Formula  Space group  Case  Theory  Remark  Result  expt.
CaNi₂O₄  #62  -  r2SCAN  -  largest atomic magnetic moment 1.05 Bohr magnetons; saturation magnetic polarisation J_s 0.34 T; absolute value of the spin polarization at E_F 100 %; energetic preference for ferromagnetism over the lowest-lying alternative ordering 15 meV per magnetic atom  -
(202̄1) NF₃ surface  #186  -  r2SCAN+rVV10  -  surface energy 0.1 J/m2  -
Mg₄BeSi₁₀O₂₅  #13  -  DD-r2SCANH  -  calculated E_g 9.6 eV  -
ZrSnO4  Cmmm  -  DD-r2SCANH with spin-orbit coupling  -  bandgap difference (lowest direct − fundamental, DD-r2SCANH) 0.00 eV  -
(010) SrCuP₃ surface  #19  -  r2SCAN  -  surface energy 0.6 J/m2  -
GeTe  Pnma  -  r2SCAN+rVV10  -  cell volume per atom 28 Å3/atom  GeTe (Fm-3m): volume 26.81 Å³/atom (diffraction)
(001) CaHfSb surface  #129  -  r2SCAN  -  surface energy 0.5 J/m2  -
ZnGa3GeP5  P1  temperature: 300  Boltzmann equation in PET-MAD, on a structure that the potential relaxed and DFT didn't  -  average phonon thermal conductivity at 300 K from Boltzmann transport with an ML potential 50.33 W/(m K); κ_ph at 300 K along the most thermally conductive direction, from the BTE using a machine learning potential (MLP) 51.46 W/(m K); min. principal κ_L (300 K, BTE, MLIP) 49.33 W/(m K); κ_L,max/κ_L,min at 300 K (MLIP, BTE) 1.04; mean lattice contribution to the thermal conductivity at 300 K with all elements monoisotopic (Boltzmann equation, machine-learnt potential) 54.62 W/(m K); mean relative phonon linewidth at 300 K (BTE, machine-learning potential) 0.70 %  -
ScZr3Os4  Im-3m  -  PBEsol  -  bulk elastic modulus 218 GPa  -
ReTcO6  P4/mmm  -  r2SCAN  -  heat of formation -1.6 eV atom⁻¹  -
cubic antiperovskite Na₃HSe  -  -  r2SCAN  -  total magnetic moment per atom 0.0 μB per atom  -
ZnPtTeO₆  #102  temperature: 300  Boltzmann equation in PET-MAD, on a structure that the potential relaxed and DFT didn't  -  wave-like tunneling fraction of κ_L at 300 K from the Boltzmann transport equation with a machine learning potential 4.69 %; fraction of the scattering of heat-carrying phonons arising from four-phonon (4ph) processes at 300 K in a Boltzmann transport calculation with a machine learning interatomic potential (MLIP) 11.0 %; Λ_50 at 300 K (phonon BTE, MLIP) 39.9 nm; lattice thermal conductivity κ_a at 300 K (Boltzmann transport, ML potential) 10.86 W/(m K); BTE-calculated LTC along the b axis at 300 K using a machine-learning force field (MLFF) 10.86 W/(m K); κ_L,c(300 K) from MLIP + phonon BTE 13.26 W/(m K)  -
LaNdRhIrO6  R3  (11-20) surface  r2SCAN  -  surface energy 1.4 J/m2  -
NaCu₃S₈  #148  -  r2SCAN, for the best-conducting or the mean polarisation  -  lowest plasmon energy (best-conducting or mean polarization) 1.92 eV  -
MoO₃  #159  -  HSE06  without LO-TO splitting  maximum zone-center phonon frequency (no LO-TO splitting) 1037 1/cm  MoO3 (Pnma): highest zone-centre phonon 996 cm⁻¹ (298 K, b_u Mo-O stretch, infrared)
(0001) Sc₃B₄S surface  #187  -  r2SCAN  -  workfunction 5.2 eV  -
Ba₂SrCa₂Ge₂N₆  #15  -  r2SCANh  -  total magnetic moment per atom 0.0 μB per atom  -
Sb₂Te₃  #12  -  r2SCAN+rVV10  -  G-modulus 18 GPa; elastic modulus (E) 43 GPa  Sb2Te3 (R-3m): shear modulus 18 GPa (polycrystal, 300 K, resonant ultrasound), Young's modulus 45 GPa (polycrystal, 300 K, resonant ultrasound)
MgAl₂Te₄  #82  -  HSEsol  -  calculated E_g^dir 2.87 eV; calculated band gap including spin-orbit coupling 2.58 eV; mass density 4.40 g/cm3; energy relative to competing phases -16 meV atom⁻¹  -
Sc₂TeS₂  #71  temperature: 300, bands: hse06, carriers: electrons, doping: 19  derived from AMSET without the carriers' screening of phonons (r2SCAN's bands fitted to HSE06's, with spin-orbit coupling), and from the phonons' Boltzmann equation (r2SCAN+rVV10)  -  peak dimensionless figure of merit for electron carriers at 300 K with the calculated phonon thermal conductivity κ_ph 0.02  -
Dy₁₄MgZrSe₆S₁₈  #5  -  r2SCAN  4f levels left out  calculated E_g^dir 0.87 eV  -
Zn3TiGe2N6  Pna21  -  r2SCAN with the gap of HSE06, with independent particles  -  film k at 532 nm 0.00; refractive index n of the film at 532 nm 2.45  -
SrCu₂SiTe₄  #121  temperature: 600, bands: hse06, carriers: electrons, doping: 19  strained cells' levels (r2SCAN, without spin-orbit coupling)  -  conduction-band deformation potential 0.7 eV  -
AgCuZnSiTe₄  #7  -  r2SCAN  -  heat of formation -0.2 eV atom⁻¹  -
RbGeTe₂  #121  -  r2SCAN+rVV10  -  cell volume per atom 34 Å3/atom  -
TiVO₄  #11  temperature: 300  Boltzmann equation in PET-OMat, on a structure that the potential relaxed and DFT didn't  -  average phonon thermal conductivity at 300 K from Boltzmann transport with an ML potential 4.12 W/(m K); κ_ph at 300 K along the most thermally conductive direction, from the BTE using a machine learning potential (MLP) 6.18 W/(m K); min. principal κ_L (300 K, BTE, MLIP) 2.71 W/(m K); κ_L,max/κ_L,min at 300 K (MLIP, BTE) 2.28; mean lattice contribution to the thermal conductivity at 300 K with all elements monoisotopic (Boltzmann equation, machine-learnt potential) 4.12 W/(m K); mean relative phonon linewidth at 300 K (BTE, machine-learning potential) 6.06 %  -
(211) Ta₂NbRu₃ surface  #51  -  r2SCAN  -  surface energy 2.4 J/m2  -
La2HfTiO4N2  Pc  -  r2SCAN  -  cell volume per atom 13 Å3/atom  -
Ba₂NiO₄  #139  -  r2SCAN  -  spectral width of the transparent region above the lowest plasmon frequency 0.00 eV; width of the spectral range with hyperbolic behavior 0.23 eV; C*_ab 22; CIELAB lightness 56; a* 15; CIELAB yellow-blue coordinate b* 16  -
PtAg  P-6m2  -  r2SCAN  -  G-modulus 59 GPa; elastic modulus (E) 160 GPa  -
(101) NaAlSb₄ surface  #62  -  r2SCAN+rVV10  -  surface energy 0.6 J/m2  -
AgPd4O5  P42/m  -  r2SCAN  -  mass density 7.87 g/cm3; energy relative to competing phases 12 meV atom⁻¹; energy of cohesion 3.86 eV atom⁻¹; electronic DOS g(E_F) 0.35 per eV per atom  -